PBEsol gives Pb2CaTe3 (#164) a harmonic mean of the directional hole effective masses of 0.177 mₑ, an isotropic shear modulus μ (Hill approximation) of 24.69 GPa, an isotropic Young's modulus in the Voigt–Reuss–Hill (VRH) scheme of 62.29 GPa, an elastic stiffness c11 of 74.09 GPa and an elastic stiffness c12 of 21.37 GPa.

r²SCAN gives BaGe4O9 (#150) (biaxial ε_∥ = +1.6%, (11-20) plane) a static ε_r of 10.6.

PBEsol gives CuPd2Hf (#59) a formation energy from the elements of -0.65 eV per atom.

LDA gives MoRe2Te6 (#187) a D(E) averaged from about 0.2 eV below to about 0.2 eV above E_F of 0.767 states/eV per atom.

HSE06 predicts that MnRbCs2O4 (#44) (uud spin arrangement) has a magnetic moment of 0.08 μ_B/atom.

PET-OMat-S (machine-learned potential) predicts that ZrTa6Nb2 (P-3m1) (remark: without LO-TO splitting) has a highest phonon wavenumber at q = 0 (without LO–TO splitting) of 178 cm^-1.

PBEsol gives NiAg7 (Fm-3m) a polycrystalline shear wave velocity of 1.943 km s⁻¹ and a Debye temperature from elastic constants of 259.1 K.

PBEsol predicts that Zn3CdS3Te (#160) has an electron band mass of 0.13 mₑ.

HSE06 predicts that Al2Rh3Mo (#123) (-0.75% uniaxial strain parallel to [001]) has a mean atomic volume of 13.4 Å3/atom.

PET-OMat-S (machine-learned potential) gives Cu6YLaCa (#191) a mean atomic volume of 19.6 Å3/atom.

Measurements on Ta (P-421m) find a volume of 18.41 Å³/atom (diffraction). LDA predicts that hcp Ta (P63/mmc) has a mean atomic volume of 17.6 Å3/atom.

vdW-DF-C09 gives CuPt5P (#123) a theoretical energy gap of 0.00 eV.

PBEsol gives ZnMgSe2 (Pmc21) (remark: without LO-TO splitting) a highest phonon wavenumber at q = 0 (without LO–TO splitting) of 291 cm^-1.

As measured, C10H10Cl2HgN6O2 (P-1) at ambient pressure has a volume of 11.54 Å³/atom (298 K, diffraction). r2SCAN+rVV10+SOC gives C10H10Cl2HgN6O2 (P-1) (at 1.5 GPa) a mean atomic volume of 9.9 Å3/atom.

r2SCAN+D3(BJ)-ATM gives CCl3F3Si (#12) (+0.8% uniaxial strain parallel to [100]) (remark: doubtful) an electron band mass of 2.13 mₑ.

PBEsol+DMFT predicts that NiPd3Co (#8) (cell parameters taken from Pd3RhNi) has a largest lasting magnetic moment of any d shell in the paramagnetic regime of 1.901 μB and a maximum instantaneous local moment of a d shell of 1.999 μB.

r²SCAN gives Rh3Mn2Ge (#164) (at p = 3 GPa) a theoretical energy gap of 0.00 eV.

PBEsol predicts that AlNa2H5 (#123) (biaxial ε_∥ = +2.4%, (110) plane) has a theoretical minimum direct energy gap of 1.890 eV.

r²SCAN gives SnCsBr3 (#127) a mean atomic volume of 39.3 Å3/atom.

HSE06 gives PtGe (#194) a D(E) averaged from about 0.2 eV below to about 0.2 eV above E_F of 0.302 states/eV per atom.

Experiment gives Pd2BaAs2 (I4/mmm) at ambient pressure a band gap of 0 eV (a metal, no gap). HSE06 predicts that ThCr2Si2-type Pd2BaAs2 (at p = 1.5 GPa) has a theoretical energy gap of 0.00 eV.

r²SCAN predicts that Pt6ReCr (#123) has a D(E) averaged from about 0.2 eV below to about 0.2 eV above E_F of 0.789 states/eV per atom, a spin polarisation in the vicinity of the Fermi level of 36.53 % and a largest local magnetic moment (spin contribution) of 3.513 μB.

SCAN+rVV10 gives β1-Cu3Al (Fm-3m) (-1.5% biaxial strain in the (110) plane) a mean atomic volume of 11.5 Å3/atom.

r²SCAN predicts that WTa2Ge2 (#127) has a D(E) averaged from about 0.2 eV below to about 0.2 eV above E_F of 0.489 states/eV per atom.